DFT results

Compound	Symmetry	System	Method	Remark	Result	measured
Li3AgCl4	R3m, No. 160	+2% biaxial strain in the (0001) plane, other dimensions held	DFT-HSE06	-	calculated smallest direct gap 4.197 eV	-
Rb2CsTeH	P4/mmm, No. 123	-	mTASK	-	calculated smallest direct gap 5.003 eV	-
InAlPSb	P3m1	-	DFT-HSE06	-	calculated smallest direct gap 0.739 eV	-
In3AlSe6	R3, No. 146	on the lattice of In3AlS6	DFT-HSE06	-	calculated smallest direct gap 1.946 eV	-
Cs2La2ZnCdSe6	Amm2, No. 38	-	ωB97X	-	calculated smallest direct gap 7.613 eV	-
PbTa2O6 (lead metatantalate)	C2/m, No. 12	-	HSEsol	-	calculated smallest direct gap 4.645 eV; shear modulus (Hill average) 51.35 GPa; Young's modulus (Hill average) 132.8 GPa; Poisson's ratio (Hill average) 0.293; longitudinal speed of sound in a polycrystal 4.561 km/s; transverse speed of sound in a polycrystal 2.468 km/s	-
MgGaBi	F-43m, No. 216	-	HSEsol	-	calculated smallest direct gap 0.458 eV; hole mass (harmonic mean over directions) 0.073 m_e	-
kesterite copper zinc tin selenide	-	+2% biaxial strain in the (001) plane, other dimensions held	DFT-HSE06	-	calculated smallest direct gap 0.662 eV	unstrained Cu2ZnSnSe4 (kesterite, I-4): band gap = 1.05 eV (300 K, direct)
CdI2-type silicon(IV) sulfide	-	-	DFT (LDA)	-	calculated smallest direct gap 1.836 eV	-
K2AgCuTe2	P-6m2, No. 187	-	PBE0	-	calculated smallest direct gap 2.024 eV	-
Sn3PtS6Se2	P3m1, No. 156	-	DFT (LDA)	-	calculated smallest direct gap 1.280 eV	-
CaZrN2	P4/nmm, No. 129	-	DFT-HSE06	-	calculated smallest direct gap 2.557 eV	-
ScAs3Se4Te2	Cm	-	HSE06+D3(BJ)	-	calculated smallest direct gap 0.935 eV	-
Ga3AlP4	Amm2, No. 38	-	DFT (LDA)	-	calculated smallest direct gap 1.489 eV	-
ZnHfO3	R3c, No. 161	-	r²SCANh	-	calculated smallest direct gap 5.156 eV	-
FrK2F3	P-3m1, No. 164	-1.2% uniaxial strain along [0001]	DD-RSH-CAM	-	calculated smallest direct gap 11.04 eV	-
BaSrAgBi	F-43m, No. 216	-	WC	doubtful: the gap is so narrow that the bands may be crossed or inverted	calculated smallest direct gap 0.479 eV	-
BaSrTe2	R3m, No. 160	-	MGGAC	-	calculated smallest direct gap 3.025 eV	-
AlN	Fm-3m	-1% biaxial strain in the (111) plane	r²SCANh	-	calculated smallest direct gap 7.611 eV	AlN (F-43m): smallest direct gap = 5.93 eV (film, spectroscopic ellipsometry)
SrO3	Aea2, No. 41	at 5 GPa	DFT-HSE06	-	calculated smallest direct gap 4.572 eV	-
hexagonal yttrium sesquioxide	P-3m1, No. 164	at 8 GPa	GW (G0W0@HSE06)	-	calculated smallest direct gap 6.950 eV	Y2O3 (Ia-3) at ambient pressure: band gap = 5.6 eV (approximate value)
KLa2NbO6	C2/m, No. 12	-1% biaxial strain in the (001) plane	DFT-r2SCAN	-	calculated smallest direct gap 4.203 eV	-
TlGeSbCl6	P312, No. 149	on the lattice of TlGeSbBr6	DFT-HSE06	-	calculated smallest direct gap 3.454 eV	-
YRhTe	F-43m, No. 216	-	r²SCAN0	-	calculated smallest direct gap 1.733 eV	-
SiH3Br (monobromosilane)	Cmc2_1, No. 36	at 1 GPa	HSE06+D3	-	calculated smallest direct gap 6.096 eV	-
Cd2Zn3S2Se3	R3m, No. 160	+1% biaxial strain in the (11-20) plane	DFT-HSE06	-	calculated smallest direct gap 1.645 eV; energy relative to the unstrained cell 1.615 meV/atom; mean in-plane stress, positive in tension 1.071 GPa	-
In4P2AsSb	P-4m2, No. 115	-	DFT-HSE06	-	calculated smallest direct gap 0.565 eV	-
Al2ZrO5	Cmcm, No. 63	+0.5% biaxial strain in the (001) plane	evGW0@r²SCAN	-	calculated smallest direct gap 7.407 eV	-
Mg3Zn5S8	P3m1, No. 156	-	DFT-HSE06	-	calculated smallest direct gap 3.528 eV	-
Bi3SbS4Br4	P1, No. 1	+2.4% biaxial strain in the (100) plane, other dimensions held	B1WC	-	calculated smallest direct gap 2.559 eV	-
WSTe	P-3m1, No. 164	-	LDA+SOC	-	calculated smallest direct gap 1.264 eV	-
BiS2 (bismuth disulfide)	C2/c, No. 15	-	SCAN0	-	calculated smallest direct gap 1.833 eV	-